compound & symmetry & system & experiment & method & theoretical minimum vertical band gap [eV] \\
\hline
Cs2Au2I3Cl3 & Fmm2 & ε_[001] = +1.2%, uniaxial & - & HSE06@PBE & 1.031 \\
AgHZnP2O7 & P-1 & on the lattice of NaHZnP2O7 & - & HSE06@PBE & 4.601 \\
Au2BiSbSe4 & Cc & in the unit cell of Au2BiSbS4 & - & PBE+D4 & 1.004 \\
Bi2MgSnO6 & P4/mmm & - & - & PBEsol & 1.221 \\
BaCaLaAsO6 & F-43m & - & - & PBE & 3.504 \\
wurtzite AlP & P63mc & +3.38% shear strain between [11-20] and [0001] & unstrained AlP (zincblende, F-43m): smallest direct gap 3.63 eV (4 K, optical) & HSE06 & 3.214 \\
RbKH2 & P4/mmm & - & - & PBE & 2.852 \\
H2SeO3 & P1 & at a pressure of 2 GPa & - & PBE0@PBE & 7.033 \\
Bi4S3Te3 & R3m & - & Bi2Te1.5S1.5 (alloy, R-3m): band gap 0.2 eV (ARPES at 10-80 K) & PBE0 & 1.160 \\
Zn2SSe & Cm & - & - & LDA & 1.363 \\
LiScO2 & P-6m2 & - & - & GW (G0W0@PBE) & 5.321 \\
PtO2 & - & sheet & - & HSE06 & 3.879 \\
Hf2ZrTiO8 & C222 & +0.5% biaxial strain in the (001) plane & - & HSE06 & 4.650 \\
InGa2P3 & P3m1 & - & - & HSE06@PBE & 1.542 \\
AlBN2 & P-6m2 & - & - & HSEsol & 4.258 \\
SnSi6C7 & R3m & at 8 GPa & - & PBEsol & 2.209 \\
TaSbO5 & Cmmm & - & - & PBE & 0.550 \\
W3MoSe8 & P-6m2 & under biaxial strain of +1% in the (0001) plane, other dimensions fixed & - & HSE06@PBE & 1.824 \\
AuAsSSe & R3m & at a pressure of 3 GPa & - & PBEsol & 1.385 \\
LiOH & P4/nmm & - & - & PBE0@PBE & 6.934 \\
NaLaHfSnO6 & I-4 & - & - & r2SCAN & 4.832 \\
GaAlNP & Cm & (010) biaxial strain, ε = -1% & - & HSE06@PBE & 1.075 \\
Hf2SnS6 & - & sheet & - & HSE06 & 2.467 \\
CdHgZn2S4 & P3m1 & (0001) biaxial strain, ε = -1% & - & HSE06 & 1.665 \\